compound & symmetry & measured & functional & remark & result \\
\hline
Cu2NiWS5 & Cmcm & - & r²SCAN+rVV10 & - & largest site-resolved magnetic moment 1.28 μB; μ_0M_s 0.07 T; absolute DOS spin polarization at E$_{F}$ 3 %; energy advantage of parallel spin alignment over the best alternative arrangement -111 meV per magnetic atom \\
TiFe2 & Fd-3m & TiFe2 (P63/mmc): ordered moment = 1.4 μB (for Fe, the largest, on the 6h site, at 4 K) & GGA-PBEsol & - & largest site-resolved magnetic moment 1.43 μB; μ_0M_s 0.72 T; absolute DOS spin polarization at E$_{F}$ 14 %; energy advantage of parallel spin alignment over the best alternative arrangement 6 meV per magnetic atom \\
AuV$_{2}$Ge & P4/mmm, tetragonal & - & r²SCAN & - & largest site-resolved magnetic moment 1.98 μB; μ_0M_s 0.00 T; absolute DOS spin polarization at E$_{F}$ 0.00 % \\
Fe5Si3 & I41/amd & Fe5Si3 (D8_8 (Mn5Si3 type), P63/mcm): ordered moment = 1.55 μB (for Fe, 0 K, 6g site); Fe5Si3 (P63/mcm): saturation magnetisation = 0.75 T & r²SCAN & - & largest site-resolved magnetic moment 2.93 μB; μ_0M_s 0.58 T; absolute DOS spin polarization at E$_{F}$ 61 %; energy advantage of parallel spin alignment over the best alternative arrangement 16 meV per magnetic atom \\
Fe$_{4}$Bi$_{2}$O$_{9}$ & Pbam, orthorhombic & ordered moment = 3.73 μB (single crystal, for Fe, 15 K, single-crystal neutron diffraction) & r²SCAN & - & largest site-resolved magnetic moment 3.82 μB; μ_0M_s 0.00 T; energy advantage of parallel spin alignment over the best alternative arrangement -284 meV per magnetic atom \\
ordered HfZrMn$_{3}$In$_{0.5}$Ga$_{0.5}$ & P2, monoclinic & - & r²SCAN & - & largest site-resolved magnetic moment 3.41 μB; μ_0M_s 0.00 T; absolute DOS spin polarization at E$_{F}$ 3 %; energy advantage of parallel spin alignment over the best alternative arrangement -49 meV per magnetic atom \\
MoNiCa$_{2}$O$_{6}$ & P2$_{1}$/c, monoclinic & - & r²SCAN+U & - & largest site-resolved magnetic moment 1.69 μB; μ_0M_s 0.00 T; energy advantage of parallel spin alignment over the best alternative arrangement -15 meV per magnetic atom \\
CoCrSi & Pnma, orthorhombic & - & r²SCAN & - & largest site-resolved magnetic moment 2.72 μB; μ_0M_s 0.00 T; energy advantage of parallel spin alignment over the best alternative arrangement -255 meV per magnetic atom \\
NiP2Se7 & C2 & - & r²SCAN+rVV10 & - & largest site-resolved magnetic moment 1.33 μB; μ_0M_s 0.00 T; energy advantage of parallel spin alignment over the best alternative arrangement -24 meV per magnetic atom \\
MoInO & P$\bar{4}$2$_{1}$m, tetragonal & - & r²SCAN & - & largest site-resolved magnetic moment 1.14 μB; μ_0M_s 0.01 T; absolute DOS spin polarization at E$_{F}$ 9 % \\
Al$_{2}$Fe$_{2}$Si$_{3}$ & P6$_{3}$/mmc, hexagonal & - & r²SCAN & the magnetic order is undecided & largest site-resolved magnetic moment 0.11 μB; μ_0M_s 0.03 T; absolute DOS spin polarization at E$_{F}$ 28 %; energy advantage of parallel spin alignment over the best alternative arrangement 1 meV per magnetic atom \\
Fe$_{3}$Th$_{2}$Si$_{4}$ & Cmcm, orthorhombic & - & r²SCAN & - & largest site-resolved magnetic moment 1.77 μB; μ_0M_s 0.00 T; absolute DOS spin polarization at E$_{F}$ 0.00 %; energy advantage of parallel spin alignment over the best alternative arrangement -90 meV per magnetic atom \\
HfCoS$_{3}$ & R$\bar{3}$m, rhombohedral & - & r²SCAN+rVV10 & - & largest site-resolved magnetic moment 1.75 μB; μ_0M_s 0.00 T; energy advantage of parallel spin alignment over the best alternative arrangement -106 meV per magnetic atom \\
In$_{3}$Ti$_{9}$O$_{2}$ & C2/m, monoclinic & - & r²SCAN & - & largest site-resolved magnetic moment 0.71 μB; μ_0M_s 0.00 T; absolute DOS spin polarization at E$_{F}$ 0.00 % \\
Ti$_{3}$S$_{4}$F & C2/m, monoclinic & - & r²SCAN+rVV10 & - & largest site-resolved magnetic moment 0.55 μB; μ_0M_s 0.00 T; absolute DOS spin polarization at E$_{F}$ 0.00 %; energy advantage of parallel spin alignment over the best alternative arrangement -6 meV per magnetic atom \\
RuNpMgO$_{6}$ & P2$_{1}$, monoclinic & - & r²SCAN & - & largest site-resolved magnetic moment 1.01 μB; μ_0M_s 0.00 T \\